Simulation summary

[vdW-DF-C09] Pt6CuSb (Fm-3m, cubic) (remark: without LO-TO splitting): top zone-centre optical mode = 200 cm^-1
[PBEsol] SrPt2ZnIn (I-4m2): mean density of states in a window of roughly ±0.2 eV centred on EF = 0.416 states/eV per atom, Hill-averaged shear modulus GH = 24.02 GPa, isotropic Young's modulus in the Voigt–Reuss–Hill (VRH) scheme = 66.50 GPa, elastic constant C11 = 111.9 GPa, elastic constant C12 = 71.94 GPa, elastic constant C13 = 92.63 GPa
[TASK] BaSrMgB2S6 (Cm, monoclinic), (100) in-plane biaxial strain of +2%: theoretical bandgap energy = 2.9 eV
[HISS] ordered Ba0.5Sr0.5Zn2 (Immm, orthorhombic): atomic volume = 28 Å^3/atom
[HSEsol+SOC] BaLaPd2P2 (P-3m1, trigonal): theoretical bandgap energy = 0.0 eV
[r²SCAN] RbLiS (P4/nmm, tetragonal): atomic volume = 23 Å^3/atom [experiment: volume 23.67 Å³/atom (diffraction)]
[r2SCAN+D3(BJ)] Hf2TiSe3S3 (P1, triclinic), at p = 4.5 GPa: largest Se–ligand distance in the first coordination shell = 2.637 Å, (V − V0)/V0 = -9.287 %
[PBEsol] Cr2Mn3Al (P4/mmm, tetragonal), (001) in-plane biaxial strain of +3%: mean density of states in a window of roughly ±0.2 eV centred on EF = 0.778 states/eV per atom, strain energy Es = 30.71 meV atom⁻¹, direction-averaged in-plane stress σip (positive for tension) = 14.05 GPa
[PBEsol] AgSnCl3 (P1, triclinic) (remark: doubtful): hole eff. mass (directional harmonic avg.) = 1.274 mₑ
[HSE06] ordered In0.5Al0.25Ga0.25Se (C2, monoclinic) (remark: doubtful: the cell and its end members may not have kept one structure): E_mix (ref. InGaSe2 and InAlSe2, both C2/c) = 1.205 meV atom⁻¹
[HSE06] Na2LiTaS4 (P-42m, tetragonal): heat of formation = -1.2 eV per atom
[PET-OMat-S (machine-learned potential)] Ir4Ni (R-3m, rhombohedral), (0001) in-plane biaxial strain of -3%: atomic volume = 13 Å^3/atom
[HSE06] Sc2AgAl (P4/mmm, tetragonal): theoretical bandgap energy = 0.0 eV
[r2SCAN+D3(BJ)-ATM] ZrZn2Si (P4/mmm): heat of formation = -0.4 eV per atom
[r2SCAN+rVV10] Pt3Se4Te2 (P-3m1): mean density of states in a window of roughly ±0.2 eV centred on EF = 0.251 states/eV per atom
[r²SCAN] LiSr2LaSe4 (P2/m, monoclinic): electron effective mass m* = 0.48 mₑ
[PET-OMAD-S (machine-learned potential)] HfSn2PtS8 (C2/m, monoclinic): Hill-averaged shear modulus GH = 24.42 GPa, isotropic Young's modulus in the Voigt–Reuss–Hill (VRH) scheme = 60.29 GPa, Poisson's ratio from the Hill-averaged bulk and shear moduli = 0.234, aggregate compressional wave velocity VP = 3.591 km s⁻¹, shear sound speed (polycrystalline) = 2.115 km s⁻¹, Debye temperature from elastic wave velocities = 249.1 K
[SevenNet-l3i5 (machine-learned potential)] Sr2Cu2SSeF2 (P4mm, tetragonal): minimum optical phonon frequency ω_min at the Γ point (imaginary modes negative) = 54.85 cm^-1
[HSE12s] MgPdCuGa (F-43m, cubic): elastic constant C44 = 66.33 GPa, Poisson's ratio from the Hill-averaged bulk and shear moduli = 0.339
[HSE06] ilmenite nickel titanium oxide, -1% uniaxial deformation along [0001] (remark: not the ground state): magnetization M = 0.4 μB/atom [experiment: unstrained NiTiO3 (R-3): saturation moment per atom 0.446 μB (in a saturating field, 1.5 K, pulsed-field magnetisation)]
[r²SCAN] HfNbSi2C4 (P3m1, trigonal), (0001) in-plane biaxial strain of -2.25% (remark: without LO-TO splitting): top zone-centre optical mode = 830 cm^-1
[rev-vdW-DF2] ordered Sn0.5Ge0.5P (I-42d, tetragonal): atomic volume = 24 Å^3/atom
[PBEsol] Sn2SSeTe2 (C2): K0 = 22 GPa
[PET-OMat-S (machine-learned potential)] In4B2P3As3 (P3m1, trigonal), at p = 4 GPa: atomic volume = 21 Å^3/atom
[PBEsol] TiNiCuAl (F-43m, cubic), at p = 8 GPa: mean density of states in a window of roughly ±0.2 eV centred on EF = 0.487 states/eV per atom, mean Fermi speed = 3.206 10⁵ m/s
[r²SCAN] CsKPbF6 (P3m1, trigonal) (remark: without LO-TO splitting): top zone-centre optical mode = 507 cm^-1
[PBEsol] MnFe2In (Fm-3m, cubic): unit-cell edge length a = 5.880 Å, density = 9.197 g/cm^3, average distance from each atom to its closest neighbor = 2.546 Å
[rVV10] Sb3GaSe4Te2 (Cm): atomic volume = 30 Å^3/atom
[r²SCAN] SnPbS2 (R-3m): minimum optical phonon frequency ω_min at the Γ point (imaginary modes negative) = -54.91 cm^-1
[r²SCAN] Y5ScN6 (C2/m, monoclinic): hole eff. mass (directional harmonic avg.) = 0.384 mₑ
[vdW-DF-cx] niobium(IV) fluoride (I4/mmm, tetragonal), +2% strain along [100], no Poisson relaxation: mean density of states in a window of roughly ±0.2 eV centred on EF = 0.658 states/eV per atom, strain energy Es = 4.457 meV atom⁻¹, uniaxial stress (+ tensile, − compressive) = 5.121 GPa
[rVV10] SnTiS2Se2 (P3m1), at 4 GPa: atomic volume = 21 Å^3/atom